First-principles data

When the reaction (COF)$_2$(g) + e⁻ → FCO⁺(g) + FCO(g) + 2e⁻ (parent molecule: oxalyl fluoride) is calculated with r2SCAN-D4//ωB97X-D3(BJ), the thermochemical threshold E$_{th}$(0 K) is 12.95 eV. When an O atom (bonded to 2 In and 1 Zn; to 2 In and 2 Zn without the defect; 3.06 Å from the defect) at interstitial H (charge -1; as a hydroxyl; nearest metals In at 2.5 Å, Zn at 2.6 Å, Ga at 2.6 Å, In at 2.6 Å and In at 3.0 Å) in amorphous In-Ga-Zn oxide (In:Ga:Zn = 2:1:1) is calculated with r²SCAN (remark: not checked against measurements; a learned potential made the glass; it may ionize in a larger cell; metals trap two of the electrons, and in HSE06 such forms are almost never as stable as charge +1; includes a lasting rearrangement of the glass; without the cell's charged background, about 0.2 eV higher per unit of positive charge; with the core hole its sign may differ), the initial-state oxygen 1s core-electron binding energy minus its mean value in the film without defects is -0.28 eV and the initial-state chemical shift of the O 1s XPS binding energy from the same atom's defect-free value is -0.50 eV. We ran r2SCAN with semicore states on a Ga atom (bonded to 4 O at 1.83 to 1.87 Å) (the higher in coupling of 2 such) in low-density non-crystalline InGaZnO$_4$ (mass density 4.75 g/cm³) (quenched, defect-free, sample ID 5) (remark: such values missed their lab check; a learned potential made the glass) and found that its ⁷¹Ga QCC (C_Q) is 8.4 MHz. When the attack of HF(aq) that breaks the Si–N bond of Si(NHSiH$_3$)$_3$-NH$_2$ (a cluster representing silicon nitride) (with 3 extra explicit water molecules and 1 M etchant, via an associative route) is calculated with ωB97M-V/SMD//B3LYP-D4 (remark: this method missed its lab check; the change with temperature is unreliable; ωB97M-V's Si-N barriers are far below those from measured etch rates), the ΔG‡ at 80 °C (maximum rise in G from the reactants or any prior minimum) is 26.4 kJ/mol and the log10 of the pseudo-first-order Eyring rate constant per bond in s⁻¹ at 80 °C and 1 mol/L etchant is 9.0. When the transition state of the gas-phase reaction HfCl4 + HOSiH2OSiH2OH → Hf(OSiH2OSiH2OH)Cl3 + HCl (singlet path; second reactant: a molecular model of a pair of neighbouring silanols; surface modeled: silica) is calculated with ωB97X-D3(BJ) (remark: another of the model's groups binds in the highest saddle, which may lie too low), the interatomic distance R(H-Cl) of the incipient bond is 1.40 Å and the Mayer's bond order for the nascent hydrogen-chlorine bond is 0.71. We ran HSE06-D3(BJ)//r2SCAN+rVV10 on the reaction O-H* + Hf(MeCp)2Me2 → O-Hf(MeCp)2Me* + CH4 (Hf(MeCp)2Me2 = dimethylbis(methylcyclopentadienyl)hafnium) at a full inhibitor layer of acetic acid (bound by AcOH + OH* → C2H3O2* + H2O; 3.4 per nm²) on amorphous SiO2 with 4.1 OH per nm² (1.45 nm² cell) (remark: not checked against measurements; one patch of a glass that a learned potential made; the slab has a lower form) and found that its transition-state energy referenced to the reactants at infinite separation is 0.86 eV, its activation energy E$_a$ referenced to the adsorbed state is 1.81 eV, its change in transition-state energy due to the inhibitor (inhibited − uninhibited, most favorable site on each) is 1.45 eV and its reaction energy from the separated reactants to the separated products is -0.93 eV. We ran PBEsol (partly with r2SCAN force constants) + T-matrix and Boltzmann transport on a C substitutional on Hf in monoclinic HfO$_2$ (uncharged, C shifted off its lattice site, akin to an interstitial next to a vacancy, 1E20 defects per cm³) (remark: the same calculation in r2SCAN missed its lab check; the host's anharmonic force constants fit less well than usual) and found that its mean defect-induced phonon scattering rate at 1.5 THz is 13 ns⁻¹, its mean defect-induced phonon scattering rate at 2 THz is 43 ns⁻¹, its mean defect-induced phonon scattering rate at 3 THz is 100 ns⁻¹, its mean defect-induced phonon scattering rate at 4 THz is 110 ns⁻¹, its mean defect-induced phonon scattering rate at 6 THz is 140 ns⁻¹ and its mean defect-induced phonon scattering rate at 8 THz is 140 ns⁻¹. We ran r2SCAN+rVV10 on the reaction [C4H9S]* + Ru(EtCp)2 → EtCp* + [C4H9S]Ru(EtCp) (Ru(EtCp)2 = bis(ethylcyclopentadienyl)ruthenium) at a full inhibitor layer of butanethiol (bound by BuSH → C4H9S* + ½ H2; 5.7 per nm²), less one molecule per cell, on bare Ru(0001) (1.57 nm² cell) (remark: not checked against measurements; an inhibitor lifts off the surface, over an unknown barrier; includes a rearrangement of the surface; its electronic state is in doubt; the top may be a constrained point on the way into the layer) and found that its transition-state energy referenced to the reactants at infinite separation is 2.70 eV. When Lu/Nb co-substituted ZrO$_2$ (monoclinic, P21/c) with cation fractions of 3.12% and 3.12%, respectively (stress-free, Zr$_{30}$LuNbO$_{64}$ SQS supercell, one configuration) is calculated with r²SCAN, the mean static k value at fixed strain is 20.4, the lowest principal static κ at fixed strain is 16.6, the intermediate principal value of the clamped static dielectric tensor is 21.4 and the highest principal static k value at fixed strain is 23.2. When a Ga atom (bonded to 4 O; 2.96 Å from the defect) at an O vacancy holding two H (charge 0; as two H on metals; the missing O was bonded to 3 Ga; nearest metals Ga at 2.0 Å, Ga at 2.0 Å, Ga at 2.5 Å, Ga at 3.2 Å and Ga at 3.6 Å) in a-InGaO (In:Ga = 1:5) is calculated with HSE06 on r2SCAN geometries (remark: such values missed their lab check; a learned potential made the glass), the ⁷¹Ga QCC (C_Q) is 14.9 MHz. When a single Co adatom on Pd(100) is calculated with r2SCAN+rVV10 (remark: this method missed its lab check on metal adatoms; the slab's magnetism may be an artefact), the adatom adsorption energy, E$_{ads}$ = E(slab+atom) − E(slab) − E(atom) is -4.365 eV. When cyclo[C(O)CH$_2$CHCHCHCHCH$_2$CH]_ad + O_ad → cyclo[C(O)CH$_2$CHCHCHCHCHCH]_ad + OH_ad on the (111) surface of Cu is calculated with rev-vdW-DF2 (remark: this method missed its lab check), the ΔE‡ from the separately adsorbed reactants is 0.41 eV. We ran LAK ΔSCF on r2SCAN geometries on a Zn atom (neighbours O at 1.98, 1.99, 2.00 and 2.01 Å; nearest metal Zn at 2.81 Å) in a-InZnO (In:Zn = 1:3) (quenched, defect-free, sample ID 4) (remark: not checked against measurements; a learned potential made the glass) and found that its Zn 2p core-level binding energy shift relative to the Zn average in the defect-free film is -0.27 eV. We ran harmonic transition-state theory on r2SCAN+rVV10//rev-vdW-DF2 on the reaction TiI3* → TiI2* + I* on Si/Ti-terminated C54-TiSi2(131) (axes a < b < c) (remark: the same calculation in rev-vdW-DF2 missed its lab check on barriers) and found that its base-10 logarithm of the forward reaction rate constant in s⁻¹ at 200 °C is 10.9, its base-10 logarithm of the forward reaction rate constant in s⁻¹ at 300 °C is 11.2, its base-10 logarithm of the forward reaction rate constant in s⁻¹ at 400 °C is 11.4 and its log10 of the backward rate constant in site⁻¹ s⁻¹ at 300 °C and unit coverages is 8.9. When a pair of neutral Re and Pb atoms in vacuum (lowest unrestricted SCF solution located) is calculated with scalar-relativistic r2SCAN, the expectation value of S² at a separation of 0.45 Å is 1.77, the expectation value of S² at a separation of 0.5 Å is 0.75, the expectation value of S² at a separation of 0.6 Å is 0.75, the expectation value of S² at a separation of 0.7 Å is 0.75, the expectation value of S² at a separation of 0.8 Å is 0.76 and the expectation value of S² at a separation of 0.9 Å is 0.76. When orthorhombic Ta$_3$N$_5$ is calculated with rev-vdW-DF2 (remark: not checked against measurements), the E$_f$ is -1.2 eV per atom. When Ta3N5 (Cmcm) is measured, the formation enthalpy is -1.101 eV/atom (powder, high-temperature oxide melt drop solution calorimetry). We ran rev-vdW-DF2 on CH$_2$C(CH$_2$)NC(CH$_3$)NC(CH$_2$)CH$_2$* on the Ni-terminated δ-Ni$_2$Si(100) surface (axes b < a < c) and found that its d$_{min}$(C–Ni), adsorbate C to surface Ni is 2.02 Å, its d$_{min}$(N–Ni), adsorbate N to surface Ni is 1.93 Å, its d$_{min}$(N–Si), adsorbate N to surface Si is 1.85 Å, its r$_{max}$(C–C), adsorbate-internal bonds is 1.50 Å and its r$_{max}$(C–N), adsorbate-internal bonds is 1.45 Å. We ran CCSD(T)//ωB97X-D3(BJ) on OH⁻ formation from gaseous WF(OH) by electron-induced ion-pair dissociation, leaving WF⁺ (remark: not checked against measurements; a ground state's spin is unsure) and found that its thermochemical threshold E$_{th}$(0 K) is 11.64 eV. We ran optB88-vdW//rev-vdW-DF2 on SiBr_ads → Br_ads + Si_ads on Si-precovered Mo(110), with 14.3 × 10^14 Si atoms/cm² already on the surface (supercell area of 1.12 nm²) (remark: the same calculation in rev-vdW-DF2 missed its lab check on clean surfaces' barriers; the surface itself rearranges; a lower path, on which other bonds change too, may exist) and found that its activation barrier relative to the adsorbed reactant is 0.80 eV. When a 4-layer stack of H-MoTe2 in AbA BcB CaC AbA stacking (stacking notation starts at the bottom, capitals mark anions) is calculated with optB86b-vdW (remark: not checked against measurements), the a (constrained to the monolayer lattice constant a$_{ML}$) is 3.518 Å, the binding energy per interface between layers is 24.89 meV/Å^2, the electrostatic potential step Δφ across the slab (vacuum above minus below) is -170.9 mV and the 2D electric polarization along the upward surface normal is -1.513 pC/m. When a B substitutional on As in zinc-blende AlAs is calculated with HSE, the d$_{min}$(B–Al), q = 0 is 2.13 Å, the off-center distance of the B dopant, charge state 0 is 0.15 Å, the d$_{min}$(B–Al), q = -2 is 2.08 Å and the off-center distance of the B dopant, charge state -2 is 0.03 Å. We ran B2GP-PLYP-D3(BJ)//ωB97X-D3(BJ) on the gas-phase dissociative ionization e⁻ + AlCl2(StBu) → AlCl2 + StBu⁺ (rearranged) + 2 e⁻ (remark: not checked against measurements) and found that its thermochemical threshold E$_{th}$(0 K) is 10.18 eV. We ran r²SCAN on an Au substitutional complexed with H at an interstitial site in diamond cubic Si (spin-polarized, total moment 1 μB at charge state +1 and 2 μB at charge state 0) (remark: the spin is unsure; such values missed their lab check) and found that its 0 K emission peak width (FWHM) for capture of a CBM electron by the +1 charge state is 0.09 eV. We ran r2SCAN ΔSCF on r2SCAN+rVV10 geometries on an Al atom (bonded to 3 F, and to O of the surface) of intact adsorbed AlF3 on surface-hydroxylated (0001) α-Al$_2$O$_3$ (areal density of bridging OH = 15.3 nm⁻²) (adsorbate coverage of 0.73 per nm²) (remark: its lab check passed, but had no case like this) and found that its Al 2p3/2 binding energy shift relative to the substrate peak is 1.98 eV, its initial-state term of ΔE$_B$(Al 2p3/2) relative to the substrate line is 0.87 eV and its final-state contribution to the Al 2p3/2 core-level shift relative to the substrate peak is 1.11 eV.